Simulation summary

| compound | symmetry | system | functional | remark | result | observed |
|---|---|---|---|---|---|---|
| rock-salt KBr | Fm-3m | - | optB88-vdW | - | elastic constant C33 43.3 GPa; elastic constant C44 4.9 GPa; elastic constant C66 4.9 GPa | C44 = 5.11 GPa (3 K, ultrasonic pulse-echo overlap) |
| tiemannite (HgSe) | - | after r2SCAN+rVV10 structural relaxation | RPA | - | cohesive energy (E_c) 1.61 eV atom⁻¹ | cohesive energy = 344 kJ/mol, or 1.78 eV per atom (heats of formation) |
| rhombohedral BiFeO3 | R3c | - | r2SCAN meta-GGA | - | bulk modulus B 111 GPa | bulk modulus = 100 GPa (powder, synchrotron XRD in a diamond anvil cell at room temperature) |
| Ag7AsS6 | P2_13 | - | r2SCAN+D4 | - | E_form -0.15 eV atom⁻¹ | formation enthalpy = -201.9 kJ/mol (powder, 298 K, EMF with solid electrolyte) |
| rock-salt LiBr | Fm-3m | - | AM05 | - | V/N 20.5 Å^3/atom | volume = 20.81 Å³/atom (diffraction) |
| orthorhombic BeSiN2 | Pna2_1 | - | AM05 | - | V/N 8.3 Å^3/atom | volume = 8.36 Å³/atom (diffraction) |
| BiO(IO3) | Pca21 | - | vdW-DF2 | - | lattice parameter a 5.849 Å; lattice parameter b 11.397 Å; lattice constant c 5.916 Å | a = 5.658, b = 11.039, c = 5.748 Å (296 K, diffraction, on the paper's own axes) |
| haydeeite (Cu3Mg(OH)6Cl2) | - | - | r2SCAN+D4 | - | V/N 10.6 Å^3/atom | volume = 10.88 Å³/atom (293 K, diffraction) |
| B2 CsBr | - | - | B3LYP | - | E_form -1.96 eV atom⁻¹ | formation enthalpy = -97.64 kcal/mol (298 K) |
| ScRh3 | Pm-3m | - | vdW-DF3-opt2 | - | net magnetic moment μ 0.00 μ_B/atom | - |
| TiRh3 | Pm-3m | - | optB88-vdW | - | lattice parameter a 3.846 Å | a = 3.845 Å (annealed at 600 to 900 C) |
| orthorhombic Cd2SnO4 | - | - | LAK | - | lattice parameter a 5.643 Å; lattice parameter b 10.091 Å; lattice constant c 3.237 Å | a = 5.546, b = 9.888, c = 3.193 Å (diffraction, on the paper's own axes) |
| Li2SO4·H2O | P2_1 | - | vdW-DF3-opt2 | - | V/N 10.2 Å^3/atom | volume = 10.33 Å³/atom (diffraction) |
| anatase TiO2 | I4_1/amd | - | vdW-DF2 | - | E_form -3.37 eV atom⁻¹ | formation enthalpy = -912.5 kJ/mol (anatase, 298 K) |
| montebrasite (LiAl(PO4)(OH)) | - | - | r2SCAN+D3 | - | lattice parameter a 5.010 Å; lattice parameter b 5.173 Å; lattice constant c 7.004 Å; α 106.56 °; β angle 109.35 °; unit-cell parameter γ 97.90 ° | a = 5.18, b = 7.15, c = 5.04 Å (triclinic montebrasite, structure determination from earlier work, on the paper's own axes) |
| Cs2W3O9(TeO3) | P6_3 | - | LAK | - | lattice parameter a 7.374 Å; lattice constant c 12.619 Å | a = 7.328, c = 12.408 Å (296 K, diffraction) |
| K3SbS4 | Cmc21 | - | HSEsol | - | computed direct band gap 3.43 eV | - |
| CdCl2-type NiCl2 | - | - | r2SCANh | - | E_form -1.29 eV atom⁻¹ | formation enthalpy = -305.3 kJ/mol (298 K) |
| rock-salt RbBr | Fm-3m | - | optB86b-vdW | - | isotropic modulus of rigidity 7.13 GPa; isotropic modulus of elasticity E 18.4 GPa; isotropic Poisson's ratio 0.294; elastic constant C11 38.5 GPa; elastic constant C12 3.1 GPa; elastic constant C13 3.1 GPa | shear modulus = 6.35 GPa (rock salt, single crystal, 300 K, Hill average of measured single-crystal constants, ultrasonic pulse), Young's modulus = 16.71 GPa (NaCl structure, polycrystal, 298 K, Voigt-Reuss-Hill average of single-crystal constants, from single-crystal elastic constants), Poisson's ratio = 0.298 (NaCl structure, polycrystal, 298 K, Voigt-Reuss-Hill average of single-crystal constants, from single-crystal elastic constants), C11 = 31.6 GPa (295 K), C12 = 4.8 GPa (single crystal) |
| elpasolite Cs2AgSbCl6 | - | after r2SCAN+rVV10 structural relaxation | CAM-B3LYP | - | computed direct band gap 5.92 eV | - |
| NiCO3 | R-3c | - | r2SCAN meta-GGA | - | computed energy band gap 3.05 eV | - |
| K3Cr2P3S12 | P21/c | - | rVV10 | it relaxed far from the starting structure | m_spin(Cr) 2.56 μB | - |
| ScPd | Pm-3m | - | BLYP | - | V/N 18.9 Å^3/atom | volume = 17.69 Å³/atom (diffraction) |
| CeRu4P12 | Im-3 | - | DFT-LDA | - | V/N 14.9 Å^3/atom | - |
| ZrI3 | Pmmn | - | HSEsol | - | computed energy band gap 0.85 eV | - |
| ceria (CeO2) | Fm-3m | - | DFT-LDA | - | bulk modulus B 206 GPa | bulk modulus = 220 GPa (fluorite) |
| Ba2YCu3O7 | Pmmm | - | BLYP | - | m_spin(Cu) 0.00 μB | - |
| Ba4Ru3O10 | Cmce | - | HSEsol | - | lattice parameter a 5.712 Å; lattice parameter b 13.095 Å; lattice constant c 12.908 Å | a = 5.767, b = 13.245, c = 13.064 Å (10 K, neutron powder diffraction, on the paper's own axes) |
| Na2Ti2As2O | I4/mmm | - | DFT-LDA | - | lattice parameter a 3.979 Å; lattice constant c 14.948 Å | a = 4.07, c = 15.288 Å (anti-K2NiF4 type) |
| CeSn3 | Pm-3m | - | DFT (PBEsol) | - | lattice parameter a 4.642 Å | a = 4.722 Å (ordered Cu3Au type) |
| foordite SnNb2O6 | - | at the r2SCAN geometry | G₀W₀@r2SCAN | - | computed direct band gap 3.20 eV | - |
| rock-salt ThC | Fm-3m | - | r2SCANh | - | lattice parameter a 5.368 Å | a = 5.34 Å (fcc) |